[SevenNet-l3i5 (machine-learned potential)] tetragonal Ag2HgSnSe4 (I-42m): lowest optical phonon frequency at Γ (imaginary shown as negative) = 25.07 cm-1
[HSE06] In3GaP4 (Pmm2), on the lattice of In3GaAs4: calculated E_gap = 0.90 eV [observed: In0.75Ga0.25P (P63mc): band gap 1.6 eV (nanostructure, 10 K, photoluminescence assigned to band-to-band emission)]
[HSE06] rhombohedral In4PSb3 (R3m), under biaxial strain of -4.5% in the (0001) plane: mean atomic volume = 30.6 Å^3/atom
[PBEsol] In6P2AsSb3 (P3m1) (remark: without LO-TO splitting): ω_max(Γ) = 300 cm-1
[OFR2] monoclinic TiSnS2Se2 (Pm), 6 GPa: DOS within ~0.2 eV of E_F = 0.228 states/eV per atom
[PET-OMat-S (machine-learned potential)] cubic HfPtCu4 (F-43m): Voigt–Reuss–Hill shear modulus = 63.13 GPa, Young's modulus E in the Hill approximation = 167.7 GPa, elastic stiffness constant C11 = 250.2 GPa, elastic stiffness constant C12 = 118.6 GPa, elastic stiffness constant C44 = 61.41 GPa, Poisson's ratio (Voigt–Reuss–Hill average) = 0.328
[r²SCAN+D3(BJ)-ATM] monoclinic Sb4O2S2TeSe (Cm): E_form = -0.65 eV per atom
[r²SCAN+SOC] orthorhombic TiRhAl4 (Cmmm): mean atomic volume = 18.3 Å^3/atom
[SevenNet-l3i5 (machine-learned potential)] tetragonal MgMn2Au3 (P4/mmm) (remark: not the ground state; doubtful: it relaxed to a cell whose proportions differ from the given one's by over 8%): lowest optical phonon frequency at Γ (imaginary shown as negative) = 37.45 cm-1
[HSE06+D3] monoclinic Li2H6S3O (Cm): Γ-point frequency of the computational cell's topmost phonon branch = 3892 cm-1
[DD-r²SCANH+SOC] rhombohedral InGaZnO4 (R3m), -1.5% strain applied along the [1-100] axis: calculated smallest direct gap = 4.002 eV [observed: unstrained InGaZnO4 (R-3m): band gap 3.27 eV (powder, optical gap)]
[PBEsol] tetragonal Ta2NbSn2 (P4/mbm): lowest optical phonon frequency at Γ (imaginary shown as negative) = 34.06 cm-1
[HSE06] cubic CaTiO3 (Pm-3m): mean atomic volume = 11.3 Å^3/atom [observed: CaTiO3 (Pnma): volume 11.17 Å³/atom (diffraction)]
[HSE06] Be2HF3 (C2): Γ-point frequency of the computational cell's topmost phonon branch = 2033 cm-1, mixing enthalpy with respect to I-42d BeH2 and I-42d BeF2 = 29.95 meV atom⁻¹
[rVV10] rhombohedral Ge3InGaTe6 (R3m): mean atomic volume = 29.8 Å^3/atom
[LDA] rhombohedral Mg2YSbO6 (R-3): m_e* = 0.41 mₑ